Computed values

Mo2AlSb3 [P-4m2] was studied in MACE-MPA-0 (machine-learned potential), where its atomic volume equals 19.3 Å³/atom.
cubic Pd1 Pt1 Y2 [Fm-3m, #225] was studied in PET-MAD-S 1.6 (machine-learned potential), where its atomic volume equals 21.3 Å³/atom.
Within HSE06 hybrid DFT, Rb2KAu3Sb2 [R-3m] (at 2 GPa) is found to have an atomic volume of 30.9 Å³/atom.
When CdTe (F-43m) is measured, the volume is 34.01 Å³/atom (diffraction). CdTe [P42/mnm] was studied in PET-MAD-S 1.6 (machine-learned potential), where its atomic volume equals 37.0 Å³/atom.
Within r2SCAN meta-GGA, orthorhombic rubidium pentafluoroantimonate (Rb2SbF5) [Cmcm, #63] is found to have an atomic volume of 18.6 Å³/atom.
Within r2SCAN meta-GGA, monoclinic Cd1 Hg2 S4 Zn1 [Cm, #8] is found to have an atomic volume of 24.1 Å³/atom.
MgHfZrIn3 [I4/mmm] was studied in r2SCAN meta-GGA, where its atomic volume equals 21.9 Å³/atom.
Within MACE-MPA-0 (machine-learned potential), Au2In3 [P-3m1] is found to have an atomic volume of 24.0 Å³/atom.
HfGeP [P4/nmm] was studied in DFT (PBEsol), where its atomic volume equals 17.0 Å³/atom.
tetragonal Al1 Rh2 W1 [P4/mmm, #123] was studied in DFT-LDA, where its atomic volume equals 13.5 Å³/atom.
monoclinic Bi1 O5 V1 [C2/c, #15] was studied in DFT (PBEsol), where its atomic volume equals 15.9 Å³/atom.
Within r2SCAN meta-GGA, monoclinic Br6 Hf1 Na2 [C2/m, #12] is found to have an atomic volume of 31.4 Å³/atom.
ilmenite-type ZnSnO3 [R-3] was studied in r2SCAN+rVV10, where its atomic volume equals 11.3 Å³/atom.
As measured, NbAs (I41md) has a volume of 17.39 Å³/atom (diffraction). tetragonal niobium arsenide (NbAs) [P4/nmm, #129] was studied in WC, where its atomic volume equals 16.9 Å³/atom.
Within r2SCAN meta-GGA, orthorhombic Cl1 I2 Rb3 [Immm, #71] is found to have an atomic volume of 45.7 Å³/atom.
Within r2SCAN meta-GGA, tetragonal Cd1 Pb6 Se7 [I4/mmm, #139] ((110) in-plane biaxial strain of -0.5%) is found to have an atomic volume of 28.5 Å³/atom.
trigonal Al2 Ga4 P5 Sb1 [P3m1, #156] was studied in PET-OMat-S (machine-learned potential), where its atomic volume equals 22.3 Å³/atom.
BaCaBiBr [R-3m] was studied in r2SCAN+D4, where its atomic volume equals 39.4 Å³/atom.
orthorhombic Al1 Cu1 Ti1 [Immm, #71] was studied in DFT (PBEsol), where its atomic volume equals 14.3 Å³/atom.
monoclinic Al2 As1 Bi3 Ga1 In1 [Pm, #6] (at a pressure of 3 GPa) was studied in PET-MAD-S 1.6 (machine-learned potential), where its atomic volume equals 29.3 Å³/atom.
Within DFT (PBEsol), tetragonal Mo3 V1 [P4/mmm, #123] is found to have an atomic volume of 14.7 Å³/atom.
Within DFT (PBEsol), rhombohedral Mg1 Ni1 [R-3m, #166] is found to have an atomic volume of 14.2 Å³/atom.
Within r2SCAN+rVV10, orthorhombic ordered Mg0.4Zn0.6O [Imm2, #44] is found to have an atomic volume of 11.7 Å³/atom.
Within CAM-B3LYP+SOC, tetragonal Hf1 I8 Th1 [I-4m2, #119] is found to have an atomic volume of 40.5 Å³/atom.